Within DFT (PBEsol), Al3InAsSb3 (11-20) [R3m] (17.3 Å film) is found to have an ionization energy of 4.7 eV.

Within PBE+D3(BJ), a Cl-for-Se substitution (ClSe) (site 2 of 4) in W3MoSe8 [Pmm2] (1 in 16) (remark: doubtful: the cell's symmetry or starting geometry may have kept it from a lower structure) is found to have a net spin moment of the cell of 0.208 μB and a largest spin moment on one atom of 0.038 μB.

Within DFT (PBE), a (001)-cut slab of Sr2MnO4 (about 12 Å thick, with Ba for the outermost Sr) is found to have a mean distance to the nearest neighbour of 2.130 Å, a height between the outermost atoms of 10.23 Å and a distance from a replaced site to the nearest atom of the rest of the film of 2.713 Å.

Within vdW-DF-cx, a Te-for-S substitution (TeS) (site 5 of 5) in Hf3S5Se [P3m1] (1 in 20) (remark: doubtful: it includes the strain energy of another functional's geometry) is found to have a substitution energy of 1.5 eV.

Experimentally, TiSi2 (Fddd) has a volume of 14.14 Å³/atom (diffraction). Within PET-MAD-S 1.6 (machine-learned potential), C54 titanium disilicide [Fddd] is found to have a volume of 14 Å³ per atom.

δ-tungsten mononitride (11-20) [P-6m2] (8.6 Å film) was studied in DFT (PBE), where its mean distance to the nearest neighbour equals 2.137 Å, its distance between the film's outermost nuclei equals 7.040 Å and its shortest distance between two atoms equals 2.096 Å.

scandium niobate [Pc] was studied in DFT (PBE), where its hole mass (harmonic mean over directions) equals 2.301 m_e.

A Sb-for-Ta substitution (SbTa) (site 4 of 4) in Ta8N5 [P4/mmm] (6.25% Sb) was studied in DFT (PBEsol), where its lattice constant a equals 4.320 Å, its lattice constant c equals 8.800 Å, its mean distance from the doped site to its 4 nearest neighbours equals 2.296 Å and its change in volume per atom equals 1.887 %.